Q: What does PET-OMAD-S (machine-learned potential) give for PdSe (space group P42/m) (+1.5% biaxial strain in the (001) plane)?
A: The E<sub>strained</sub> − E<sub>unstrained</sub> is 3.309 meV per atom and the average in-plane stress (σ<sub>xx</sub> + σ<sub>yy</sub>)/2 (tensile > 0) is 1.798 GPa.

Task: estimate the LDA+SOC result for La3AlC (space group Pm-3m).
Answer: mean density of states in a window of roughly ±0.2 eV centred on E<sub>F</sub> 0.809 states/eV per atom

Q: What does PET-OMat-S (machine-learned potential) give for PdNi<sub>3</sub>Si<sub>4</sub> (space group Pm)?
A: The wavenumber of the lowest-lying optical phonon at the Brillouin zone centre (negative if imaginary) is 125.2 cm-1.

Task: estimate the PBEsol result for an atomically thin sheet of ordered Bi<sub>2</sub>Te<sub>1.5</sub>Se<sub>1.5</sub>.
Answer: electron affinity (EA) 4.89 eV

Q: What does PBEsol give for ordered Sc<sub>0.5</sub>In<sub>0.5</sub>N (space group R-3m) ((0001)-plane biaxial strain: +1%)?
A: The wavenumber of the lowest-lying optical phonon at the Brillouin zone centre (negative if imaginary) is 101.1 cm-1.

Q: What does rev-vdW-DF2 give for HgCl<sub>2</sub> (space group P4<sub>2</sub>/nmc)?
A: The mass density is 5.367 g cm⁻³, the ⟨d<sub>NN</sub>⟩ is 2.540 Å, the a-axis length is 4.220 Å, the c is 9.432 Å and the ⟨d⟩ from the Cl site to its 2 NNs is 2.540 Å.
As measured, HgCl2 (Pnma) has a density of 5.44 g/cm³.

Task: estimate the r2SCAN result for SnSi<sub>2</sub>GeO<sub>8</sub> (space group P-1).
Answer: electron effective mass 0.34 m_0

Task: estimate the PET-OMat-S (machine-learned potential) result for AgCuNiSn (space group F-43m).
Answer: ΔH<sub>f</sub> 0.06 eV per atom

Task: estimate the PBE result for AuBiMo2O6 (space group Pmm2).
Answer: mean density of states in a window of roughly ±0.2 eV centred on E<sub>F</sub> 0.410 states/eV per atom

Task: estimate the PET-MAD-S 1.6 (machine-learned potential) result for HfMo<sub>3</sub>N<sub>4</sub> (space group P-3m1).
Answer: compression modulus 297 GPa

Task: estimate the PBEsol result for marcasite-type RuP<sub>2</sub> (remark: doubtful).
Answer: hole effective mass (harmonic mean over directions) 0.255 m_0

Q: What does PET-OMat-S (machine-learned potential) give for Fe<sub>2</sub>CoPtNi<sub>4</sub> (space group Pmmm) (applied [100]–[010] shear of +2.25%)?
A: The E<sub>strained</sub> − E<sub>unstrained</sub> is 2.392 meV per atom and the shear stress component is 2.914 GPa.

Task: estimate the r2SCAN result for 8H-ZnS (-1% [0001] uniaxial strain).
Answer: volume per atom 19.4 A^3/atom
Measurements on unstrained ZnS (8-layer polytype, P63mc) find a volume of 19.71 Å³/atom (diffraction).

Task: estimate the GW (G0W0@PBE) result for Li<sub>3</sub>Bi (space group P6<sub>3</sub>/mmc).
Answer: computed lowest direct band-gap energy E<sub>dir</sub> 1.574 eV

Q: What does GLLB-SC give for GaScAl<sub>2</sub>O<sub>6</sub> (space group R3) (-2.25% biaxial (0001) strain at constant perpendicular cell length)?
A: The electron effective mass is 0.51 m_0.

Q: What does PBE give for SbGaN2 (space group P3m1)?
A: The wavenumber of the lowest-lying optical phonon at the Brillouin zone centre (negative if imaginary) is 68.76 cm-1.

Task: estimate the LDA result for CdSiN2 (space group P-6m2).
Answer: mean density of states in a window of roughly ±0.2 eV centred on E<sub>F</sub> 0.471 states/eV per atom and ⟨v<sub>F</sub>⟩ 3.806 10⁵ m/s

Task: estimate the PBEsol result for TiTaRu<sub>2</sub> (space group P4/mmm) (under 8 GPa).
Answer: wavenumber of the lowest-lying optical phonon at the Brillouin zone centre (negative if imaginary) 138.4 cm-1

Task: estimate the r2SCAN result for AuPb<sub>4</sub> (space group Ccce) (in the unit cell of AuSn<sub>4</sub>).
Answer: mean density of states in a window of roughly ±0.2 eV centred on E<sub>F</sub> 0.446 states/eV per atom

Q: What does r2SCAN give for body-centered cubic Rb?
A: The volume per atom is 94.6 A^3/atom.
In the lab, it shows a volume of 88.70 Å³/atom (90 K, diffraction).

Q: What does r2SCAN+rVV10 give for TiSn<sub>2</sub>S<sub>3</sub>Se<sub>3</sub> (space group P3m1) ((0001)-plane biaxial strain: +0.8%)?
A: The computed lowest direct band-gap energy E<sub>dir</sub> is 0.600 eV.

Q: What does PBE give for La2HgSnO6 (space group R-3, no. 148)?
A: The mass density is 7.418 g cm⁻³, the ⟨d<sub>NN</sub>⟩ is 2.180 Å, the a-axis length is 6.094 Å, the c is 14.47 Å and the ⟨d⟩ from the Hg site to its 6 NNs is 2.423 Å.

Q: What does rSCAN give for 1T-TiSe2 (space group P-3m1) (at 3 GPa)?
A: The computed energy gap is 0.00 eV.
Experimentally, TiSe2 (1T, normal state (1x1x1), P-3m1) at ambient pressure has a band gap of 0.07 eV (300 K, earlier equilibrium experiments).

Task: estimate the PET-OMAD-S (machine-learned potential) result for Cd<sub>4</sub>SSe<sub>2</sub>Te (space group P3m1) ((0001)-plane biaxial strain: +1%) (remark: without LO-TO splitting).
Answer: highest Γ-point phonon frequency 264 cm-1

Task: estimate the PBEsol result for a sheet of MnFeSSe (remark: doubtful).
Answer: mean density of states in a window of roughly ±0.2 eV centred on E<sub>F</sub> 0.521 states/eV per atom, spin polarization P close to the Fermi level -19.19 % and largest on-site spin moment 2.331 Bohr magnetons

Task: estimate the LDA result for CdZn2S3 (space group P3m1) (on the lattice of CdZn2Se3).
Answer: ⟨d<sub>NN</sub>⟩ 2.430 Å and ⟨d⟩ from the S site to its 4 NNs 2.482 Å

Q: What does PBE+U give for CoVF<sub>5</sub> (space group C2/c)?
A: The a-axis length is 8.664 Å, the lattice parameter b is 6.272 Å, the c is 7.629 Å and the conventional-cell β is 116.3 degrees.

Q: What does HSEsol give for Tl<sub>2</sub>LiFeF<sub>6</sub> (space group P-3m1)?
A: The largest on-site spin moment is 4.308 Bohr magnetons.

Q: What does PBEsol give for FePtNi6 (space group P4/mmm) (-3% biaxial strain in the (001) plane)?
A: The net magnetic moment μ is 0.81 μ_B/atom.

Q: What does SevenNet-l3i5 (machine-learned potential) give for FeBiBr (space group Pmn21)?
A: The Hill shear modulus is 26.15 GPa and the aggregate Young's modulus Y (VRH) is 68.55 GPa.

Task: estimate the PBEsol result for Fe<sub>2</sub>Co<sub>3</sub>Ni<sub>3</sub> (space group Pmc2<sub>1</sub>).
Answer: maximum first-shell bond length around cobalt 2.477 Å

Q: What does vdW-DF-cx give for ZrPt<sub>3</sub>Si<sub>3</sub>Ge (space group Pm) (+2% biaxial (001) strain at constant perpendicular cell length)?
A: The computed energy gap is 0.00 eV.